With DFT-HSE06, we obtain for indium (R-3m) an electronic density of states near the Fermi level (within about 0.2 eV) of 0.428 states/eV per atom and an average vF of 12.55 10⁵ m/s.

Calculations on VCu3 (Pmmn) with MACE-MPA-0 (machine-learned potential) (remark: without LO-TO splitting) yield a highest Γ-point phonon frequency of 230 cm⁻¹.

With SG4, we obtain for NiHgC6N6 (Fm-3m) a calculated minimum direct band gap of 2.964 eV.

Calculations on Sn4Ge2Se3Te3 (P2/m) with PET-OMat-S (machine-learned potential) yield a volume per atom of 28.3 Å³ per atom.

Calculations on Hf6NiPt (Pm-3) with PET-OMat-S (machine-learned potential) (remark: without LO-TO splitting) yield a highest Γ-point phonon frequency of 206 cm⁻¹.

With DFT-PBEsol, we obtain for HfSnO4 (Pmn21) (+2% uniaxial strain parallel to [001]) a volume per atom of 12.4 Å³ per atom.

With r2SCAN-L, we obtain for Cd3In (Pm-3m) ((001) in-plane biaxial strain of +0.8%) an electronic density of states near the Fermi level (within about 0.2 eV) of 0.362 states/eV per atom, an average vF of 13.69 10⁵ m/s and an average in-plane stress (tensile positive) of 0.530 GPa.

With DFT-r2SCAN, we obtain for Ti3C2As (P63/mmc) an electronic density of states near the Fermi level (within about 0.4 eV) of 0.418 states/eV per atom.

With DFT-HSE06, we obtain for Ba2SrWO6 (C2/m) ((010) in-plane biaxial strain of +1.5%) a calculated minimum direct band gap of 4.427 eV, an E(ε) − E(0) of 3.849 meV per atom and an average in-plane stress (tensile positive) of 2.735 GPa.

Calculations on SrNiPdGe (P-6m2) (cell parameters taken from SrNiPdSi) with BEEF-vdW yield an electronic density of states near the Fermi level (within about 0.2 eV) of 0.579 states/eV per atom.

With DFT-HSE06, we obtain for TiVCSi (P-3m1) (-1.6% uniaxial strain parallel to [0001]) a calculated band gap Eg of 0.00 eV.

Calculations on C8H2F4O4 (C2/m) (at p = 4.5 GPa) with DFT (LDA) (remark: doubtful) yield a hole effective mass (harmonic mean over directions) of 4.052 m_0.

With MACE-MPA-0 (machine-learned potential), we obtain for CrPt2Cd (P4/mmm) (-1.2% uniaxial strain along [110]) an E(ε) − E(0) of 0.830 meV per atom and an applied uniaxial stress (σ > 0 for tension) of -1.377 GPa.

With rVV10, we obtain for C12H20CoN2O12 (C2/m) (at p = 2 GPa) a longest C–neighbour distance in the first coordination sphere of 1.500 Å and a volumetric strain of -7.867 %.

With PBEsol+DMFT, we obtain for FeAl12 (Im-3) a largest lasting magnetic moment of any d shell in the paramagnetic regime of 0.161 μ_B, a largest equal-time local magnetic moment of any d shell of 1.734 μ_B and a QP mass enhancement of 1.100.

Calculations on AgGa (Pm-3m) with DFT-PBEsol yield a calculated band gap Eg of 0.00 eV.

Calculations on VPd3 (Pm-3m) ((001)-plane biaxial strain: +1%, cell clamped out of plane) with DFT-r2SCAN (remark: doubtful: the run may have ended in a false, metastable or unconverged electronic or spin state) yield an electronic density of states near the Fermi level (within about 0.2 eV) of 1.095 states/eV per atom, an average vF of 2.349 10⁵ m/s, a degree of spin polarisation around EF of 75.69 %, an E(ε) − E(0) of 1.496 meV per atom and an average in-plane stress (tensile positive) of 3.361 GPa.

With DFT-r2SCAN, we obtain for molybdenum diphosphide (Cmc21) (+0.75% uniaxial strain parallel to [100]) an electronic density of states near the Fermi level (within about 0.2 eV) of 0.165 states/eV per atom, an E(ε) − E(0) of 0.706 meV per atom and an applied uniaxial stress (σ > 0 for tension) of 2.025 GPa.

With PET-OMat-S+D3(BJ) (machine-learned potential), we obtain for C14H18Au2Cl4N2 (C2/m) ((001) in-plane biaxial strain of +1.5%) a volume per atom of 11.5 Å³ per atom. Measurements on unstrained C14H18Au2Cl4N2 (C2/m) find a volume of 11.88 Å³/atom (298 K, diffraction).

With DFT-r2SCAN, we obtain for Ca2NiN2 (C2/m) (-1% uniaxial strain parallel to [010]) a longest Ni–neighbour distance in the first coordination sphere of 1.895 Å.

Calculations on Hf10PdPt (C2/m) with DFT-r2SCAN yield a ρ_calc of 13.95 g/cm3, an avg. NN distance rNN of 2.891 Å, a unit-cell parameter a of 9.760 Å, a lattice parameter b of 6.725 Å, a lattice constant c of 7.950 Å and a lattice angle β of the conventional cell of 107.9 °.

Calculations on Mn2Ni3 (R-3m) (-2.4% biaxial strain in the (10-10) plane) with DFT-r2SCAN (remark: doubtful) yield a net magnetic moment μ of 1.05 μ_B/atom.

Calculations on NbCo4Pt (F-43m) ((001) in-plane biaxial strain of +1.5%) with DFT-HSE06 yield an electronic density of states near the Fermi level (within about 0.2 eV) of 0.305 states/eV per atom, a degree of spin polarisation around EF of -53.12 % and a largest on-site spin moment of 2.101 μ_B.

Calculations on Co5Al (P-62m) ((0001) in-plane biaxial strain of -2%) with PET-OMat-S (machine-learned potential) yield an E(ε) − E(0) of 11.09 meV per atom and an average in-plane stress (tensile positive) of -8.152 GPa.

Calculations on AuPd2AgSn2 (P3m1) with AM05 yield a volume per atom of 17.5 Å³ per atom.

With DFT-r2SCAN, we obtain for Pd3Au2AgPb2 (Amm2) an electronic density of states near the Fermi level (within about 0.2 eV) of 0.460 states/eV per atom.

Calculations on Ti5Cu6Al (Immm) with HSE12 yield a calculated band gap Eg of 0.00 eV.

Calculations on PdNb2S6 (C2/m) (at p = 1.5 GPa) with rVV10 yield an electronic density of states near the Fermi level (within about 0.2 eV) of 0.173 states/eV per atom.

Calculations on TiIrCoCu (F-43m) (cell parameters taken from TiIrCoAl) with DFT-r2SCAN yield an avg. NN distance rNN of 2.596 Å and a mean bond length between the Cu site and its 8 nearest neighbours of 2.596 Å.

Calculations on barium metasilicate (R-3m) ((0001) in-plane biaxial strain of +1.5%) with DFT-PBEsol yield a hole effective mass (harmonic mean over directions) of 1.761 m_0 and an average in-plane stress (tensile positive) of 4.982 GPa.

With DFT-r2SCAN, we obtain for double perovskite Ba2MgUO6 ((111) in-plane biaxial strain of +1%) (remark: without LO-TO splitting) a highest Γ-point phonon frequency of 741 cm⁻¹. In the lab, unstrained Ba2MgUO6 (Fm-3m) shows a highest zone-centre phonon of 753 cm⁻¹ (powder, Raman).

Calculations on MnCoB2 (Pmc21) (at p = 6 GPa) with DFT-r2SCAN yield a bulk elastic modulus of 289 GPa.